First-principles data

CuSn2Sb (R-3m); GGA-PBEsol; volume: 23.2 Å³/atom
CaMgSn (F-43m); GGA-PBEsol; volume: 29.4 Å³/atom; vs observed: CaMgSn (Pnma): volume = 26.68 Å³/atom (diffraction)
ordered Rb₀.₅K₀.₅ZnAs (P3̄m1, no. 164); r²SCAN; volume: 27.2 Å³/atom
BiInSe3 (P21/m); PET-OMat-S (machine-learned potential); volume: 29.5 Å³/atom
PbSn₄GeS₂Te₄ (Cm, no. 8); SOGGA; volume: 27.5 Å³/atom
ordered Si₀.₅Ge₀.₂₅Sn₀.₂₅ (Fmm2, no. 42), P = 2 GPa; GFN1-xTB (tight binding); volume: 25.3 Å³/atom
SnAgNaMgS₄ (I4̄, no. 82), uniaxial [001] strain of +0.8%; PET-OMat-S (machine-learned potential); volume: 25.6 Å³/atom
LiGeAs (R3m, no. 160); r²SCAN; volume: 20.4 Å³/atom
TiBr₃ (R3̄, no. 148); rVV10; volume: 27.3 Å³/atom; vs observed: volume = 28.21 Å³/atom (diffraction)
CoRhSrP₂ (I4̄m2, no. 119); SevenNet-0 (machine-learned potential); volume: 17.9 Å³/atom
InNaCs₂Br₆ (Fm3̄m, no. 225); r²SCAN; volume: 34.8 Å³/atom
HHgOF (Pnma, no. 62); GGA-PBEsol; volume: 13.1 Å³/atom; vs observed: HHgOF (P212121): volume = 12.59 Å³/atom (diffraction)
Cr2Ni3AuPd2 (Fmmm); GGA-PBEsol; volume: 12.9 Å³/atom
ordered Mg₀.₄Hg₀.₂Zn₀.₄O (R3m, no. 160), P = 3 GPa; r²SCAN; volume: 12.5 Å³/atom
BiHAt₂ (P6₃/mmc, no. 194); rev-vdW-DF2; volume: 31.1 Å³/atom
Ba2Ta2O7 (C2/m); PET-OMAD-S (machine-learned potential); volume: 19.6 Å³/atom